At the MACE-MPA-0 (a learned potential that was trained on PBE), at its own relaxed structure and not DFT's level, rhombohedral potassium metaborate (R$\bar{3}$c) shows a formation energy of -2.3 eV per atom. When it is measured, the formation enthalpy is -981.6 kJ/mol (298.15 K).

At the revPBE+D3 level, orthorhombic Ba1 O5 Sm2 Zn1 (Pnma) shows an atomic volume of 15 Å3/atom. In experiments on it, the volume is 14.59 Å³/atom (diffraction).

At the SCAN level, rutile manganese difluoride shows a formation energy of -2.8 eV per atom. As measured, it has a formation enthalpy of -855.1 kJ/mol, or -2.954 eV/atom (powder, 298.15 K, solid-state emf).

At the HLE17 level, monoclinic B12 H10 O24 Zn1 (P2$_{1}$/c) (on the r2SCAN+rVV10 structure) shows a computed band gap of 7.7 eV.

At the PBE0 level, cubic BZO (Pm$\bar{3}$m) shows a stiffness matrix element C33 of 322 GPa, a stiffness matrix element C44 of 93.2 GPa and a stiffness matrix element C66 of 93.2 GPa.

At the rev-vdW-DF2 level, sursassite (Mn$_{2}$Al$_{3}$Si$_{3}$O$_{11}$(OH)$_{3}$) shows an aggregate shear modulus of 77.4 GPa, a polycrystalline Young's modulus E of 195 GPa, an isotropic Poisson ratio ν of 0.262, a stiffness matrix element C11 of 219 GPa, a stiffness matrix element C12 of 89.2 GPa and a stiffness matrix element C13 of 82.9 GPa.

According to PBE+U, tetragonal diiron arsenide (P4/nmm) has a spin contribution to the Fe magnetic moment of 3.08 μ_B. As measured, it has an ordered moment of 1.28 μB (for Fe, neutron diffraction).

According to DFT-r2SCAN, antifluorite dilithium selenide has an atomic volume of 18 Å3/atom. Measurements on it find a volume of 18.05 Å³/atom (diffraction).

According to LAK, K4Si23 (Pm-3n) has a formation energy of 0.0 eV per atom.

According to revPBE+D3, monoclinic chromium difluoride (P2$_{1}$/c) (remark: D3 may have made this false; in its own antiferromagnetic order) has a net spin moment of 0.0 μB/atom.

At the DFT-PBE level, beta-silver(I) iodide (P6$_{3}$mc) shows a lattice parameter along the a axis of 4.684 Å and a lattice constant c of 7.659 Å. In experiments on it, a = 4.59, c = 7.53 Å (wurtzite, X-ray diffraction).

According to revPBE, orthoferrite samarium ferrite has a formation energy of -2.2 eV per atom. In experiments on SmFeO3 (Pnma), the formation enthalpy is -1367 kJ/mol (compiled experimental thermochemistry).